{"formula": "orthorhombic BaAl2Si2", "sg": "Pnma", "xc": "r²SCAN+D3", "mass density [g/cm³]": 3.57, "E_compound − E_competing phases [meV atom⁻¹]": -88, "total density of states (TDOS) at EF [per eV per atom]": 0.07}
{"formula": "orthorhombic iron(III) oxychloride (FeOCl)", "sg": "Pmmn", "xc": "r²SCAN+U", "mass density [g/cm³]": 3.46, "measured": "density = 3.606 g/cm³ (single crystal, X-ray density)"}
{"formula": "monoclinic sulfurous oxychloride (SOCl2)", "sg": "C2", "xc": "r²SCAN+D4", "E_form [eV atom⁻¹]": -0.49}
{"formula": "triclinic PdCrF6", "sg": "P-1", "xc": "r²SCAN+U+rVV10", "E_form [eV atom⁻¹]": -2.22}
{"formula": "Ba2Pd4GaSn", "sg": "P21/m", "xc": "r²SCAN+rVV10", "E_form [eV atom⁻¹]": -0.73}
{"formula": "orthorhombic TaPdSi", "sg": "Pnma", "xc": "r²SCAN", "shear modulus μ [GPa]": 89.4, "elastic modulus [GPa]": 236}
{"formula": "triclinic Cs3RhO3", "sg": "P-1", "xc": "r²SCAN", "volume per atom [A^3/atom]": 23.8}
{"formula": "rhombohedral vanadium tribromide (VBr3)", "sg": "R-3c", "xc": "r²SCAN+U", "magnetic moment [μB/atom]": 0.50}
{"formula": "tetragonal MnInBi2", "sg": "I-42d", "case": "double counting: fixed, kelvin: 600", "xc": "PBEsol+DMFT at 600 K with a fixed double counting", "smaller of the magnetic-ion shares of the valence and conduction band edge states in DMFT, taken as 0 when no gap exists or a wide band sets it [%]": 0.0}
{"formula": "trigonal platinum ditelluride (PtTe2)", "sg": "P-3m1", "xc": "r²SCAN+D4", "mass density [g/cm³]": 9.91, "E_compound − E_competing phases [meV atom⁻¹]": -81, "total density of states (TDOS) at EF [per eV per atom]": 0.40, "measured": "density = 10.16 g/cm³ (moncheite)"}
{"formula": "tetragonal sodium acid fluoride (NaHF2)", "sg": "I4/m", "xc": "PBE", "volume per atom [A^3/atom]": 18.1, "measured": "NaHF2 (R-3m): volume = 11.98 Å³/atom (diffraction)"}
{"formula": "tetragonal Ag4CoO4", "sg": "P4_2/nmc", "xc": "r²SCAN", "volume per atom [A^3/atom]": 19.9}
{"formula": "cubic K2TeCl6", "sg": "Fm-3m", "xc": "r²SCAN", "mass density [g/cm³]": 2.64, "E_compound − E_competing phases [meV atom⁻¹]": 18, "atomization energy per atom [eV atom⁻¹]": 2.75, "measured": "K2TeCl6 (phase not stated): density = 2.645 g/cm³"}
{"formula": "KInI4", "sg": "I222", "xc": "r²SCAN", "calculated minimum direct band gap [eV]": 2.86}
{"formula": "trigonal CuRhSe2", "sg": "P3m1", "xc": "r²SCAN", "K0 [GPa]": 101}
{"formula": "tetragonal KCaAs", "sg": "P4/nmm", "xc": "HSE06", "magnetic moment [μB/atom]": 0.00}